{"formula": "Y3Au2Zn3", "sg": "Cmcm", "case": "(010) surface, 10.3 Å film", "xc": "HSE", "remark": "doubtful: it includes the strain energy of another functional's geometry", "E_surf [J/m²]": 0.98}
{"formula": "orthorhombic intermetallic Pt5ZnAl2", "sg": "Cmmm", "case": "neutral missing Zn atom (v_Zn), 32-atom cell, from the pure elements", "xc": "r²SCAN+rVV10", "defect formation enthalpy ΔH_f [eV]": 2.14}
{"formula": "InAl3P3Sb", "sg": "R3m", "xc": "r²SCAN", "mean atomic volume [Å^3/atom]": 23.9}
{"formula": "orthorhombic Ag2SiSeTe2", "sg": "Cmc21", "xc": "PET-OMAD-S (machine-learned potential)", "isotropic shear modulus μ (Hill approximation) [GPa]": 13.32, "E_VRH [GPa]": 36.53, "max. Γ phonon freq. (computed cell) [1/cm]": 384.8, "Hill-averaged Poisson ratio": 0.371, "polycrystalline P-wave velocity [km s⁻¹]": 3.341, "transverse wave speed c_T in a polycrystalline solid [km s⁻¹]": 1.513}
{"formula": "trigonal magnesium cadmium zinc oxide Mg2CdZnO4", "sg": "P3m1", "xc": "SOGGA", "hole eff. mass (directional harmonic avg.) [m0]": 0.868}
{"formula": "trigonal MnSb2O6", "sg": "P-31m", "xc": "PBEsol+DMFT", "calculated bandgap [eV]": 2.57, "experiment": "MnSb2O6 (P321): band gap = 1.78 eV (nanostructure, photoacoustic spectroscopy)"}
{"formula": "CrCo5", "sg": "Cm", "xc": "r²SCAN", "remark": "doubtful", "mean atomic volume [Å^3/atom]": 10.9}
{"formula": "orthorhombic beryllium mercury sulfide BeHgS2(100) surface", "sg": "Pna21", "case": "9.6 Å film", "xc": "HSE12s", "calculated bandgap [eV]": 2.85}